{"compound": "AlB2-type TaB2", "space_group": "P6/mmm", "system": "+1.5% biaxial strain in the (0001) plane, other dimensions held", "method": "PET-OMat-S (machine-learned potential)", "minimum optical phonon frequency ω_min at the Γ point (imaginary modes negative) [cm⁻¹]": 373.0}
{"compound": "VWO₄", "space_group": "Cmmm", "system": "uniaxial strain ∥ [100]: -1.2%", "method": "WC", "net spin moment [μB per atom]": 0.32}
{"compound": "Mn6GaSn", "space_group": "P-6m2", "method": "LDA", "remark": "doubtful: it includes the strain energy of another functional's geometry", "ΔH_f [eV atom⁻¹]": 0.14}
{"compound": "HfSrO₃", "space_group": "P4/mbm", "system": "biaxially strained by -3% in the (110) plane", "method": "PBE0@PBE", "calculated band gap [eV]": 6.15, "measured": "unstrained HfSrO3 (cubic perovskite, Pm-3m): band gap = 6.1 eV"}
{"compound": "GaB3As3Sb", "space_group": "Pmm2", "method": "PBEsol+D3(BJ)", "remark": "doubtful: it includes the strain energy of another functional's geometry", "ΔH_f [eV atom⁻¹]": 0.13}
{"compound": "Al₄Au₄ZrBa", "space_group": "P4mm", "system": "pressurized to 8 GPa", "method": "revPBE", "mean density of states in a window of roughly ±0.2 eV centred on E_F [states/eV per atom]": 0.498}
{"compound": "simple cubic Bi", "method": "PET-OMat-S (machine-learned potential)", "aggregate compressional wave velocity V_P [km s⁻¹]": 2.639, "speed of sound (shear waves, polycrystal) [km s⁻¹]": 1.355, "θ_D from elastic constants [K]": 137.7, "measured": "Bi (R-3m): longitudinal speed of sound = 2200 m/s, or 2.2 km/s (polycrystal), transverse speed of sound = 1.1 km/s (polycrystal, 293 K), Debye temperature = 120 K (compiled low-temperature limit)"}
{"compound": "AuRhCs₄C₄", "space_group": "P3̄m1", "method": "PET-OMat-S (machine-learned potential)", "volume per atom [A^3/atom]": 30.3}
{"compound": "Hg₂PI", "space_group": "P3m1", "method": "PBE+D3(BJ)", "volume per atom [A^3/atom]": 31.8}
{"compound": "Zn2SSe", "space_group": "P3m1", "system": "+3% biaxial strain in the (11-20) plane", "method": "HSE06@PBE", "calculated smallest valence-to-conduction band gap at the same k-point [eV]": 2.060}
{"compound": "SnTi₂BaO₆", "space_group": "P4/mmm", "system": "in the PbTi₂SnO₆ lattice", "method": "PBEsol", "remark": "without LO-TO splitting", "highest-frequency Γ mode without LO–TO splitting [cm⁻¹]": 720}
{"compound": "WMo3S5Se3", "space_group": "Cm", "system": "+0.8% biaxial strain in the (100) plane", "method": "PBE+D3(BJ)", "longest W bond length in the first coordination shell [angstrom]": 2.537, "out-of-plane strain normal to (100) [%]": -0.281}
{"compound": "InNiZr₂Li", "space_group": "Cmmm", "system": "(001) in-plane biaxial strain of +1%, no out-of-plane cell relaxation", "method": "MACE-MPA-0 (machine-learned potential)", "energy relative to the unstrained structure [meV/atom]": 1.424, "mean in-plane stress σ_∥ (positive = tensile) [GPa]": 1.187}
{"compound": "ordered Zr₀.₂₅Ti₀.₇₅Si", "space_group": "Pm", "method": "rSCAN", "mean density of states in a window of roughly ±0.2 eV centred on E_F [states/eV per atom]": 0.285}
{"compound": "LuLa₃O₆", "space_group": "Cm", "method": "r2SCAN+rVV10", "calculated band gap [eV]": 4.24}
{"compound": "ordered GaP₀.₅As₀.₅", "space_group": "F4̄3m", "method": "B3LYP", "calculated band gap [eV]": 2.25, "measured": "GaP0.5As0.5 (alloy, F-43m): band gap = 2.0 eV (300 K)"}
{"compound": "PbSrHfNbO6", "space_group": "F-43m", "method": "LAK", "remark": "doubtful: it includes the strain energy of another functional's geometry", "ΔH_f [eV atom⁻¹]": -2.98}
{"compound": "Sn₂Ge₅C", "space_group": "P3m1", "method": "LDA", "volume per atom [A^3/atom]": 22.7}
{"compound": "Pt₂ThSi₂", "space_group": "P4/nmm", "system": "(001) in-plane biaxial strain of -3%, no out-of-plane cell relaxation", "method": "PBEsol", "remark": "without LO-TO splitting", "highest-frequency Γ mode without LO–TO splitting [cm⁻¹]": 428}
{"compound": "beta-HgS", "space_group": "F-43m", "method": "PW91", "volume per atom [A^3/atom]": 27.1, "measured": "volume = 25.05 Å³/atom (diffraction)"}
{"compound": "GaBC", "space_group": "P6̄m2", "method": "MACE-MPA-0 (machine-learned potential)", "remark": "doubtful: it relaxed to a cell whose proportions differ from the given one's by over 8%", "minimum optical phonon frequency ω_min at the Γ point (imaginary modes negative) [cm⁻¹]": -109.0}
{"compound": "Zr₂NbCN₂", "space_group": "Immm", "method": "PBE", "mean density of states in a window of roughly ±0.2 eV centred on E_F [states/eV per atom]": 0.348}
{"compound": "hexagonal close-packed Rh", "method": "MEAM (force field)", "minimum optical phonon frequency ω_min at the Γ point (imaginary modes negative) [cm⁻¹]": 171.3}
{"compound": "Co₃Fe₄Mn", "space_group": "Cmm2", "system": "biaxially strained by -1.5% in the (001) plane", "method": "PBE", "longest Fe bond length in the first coordination shell [angstrom]": 2.478, "out-of-plane strain normal to (001) [%]": 1.054}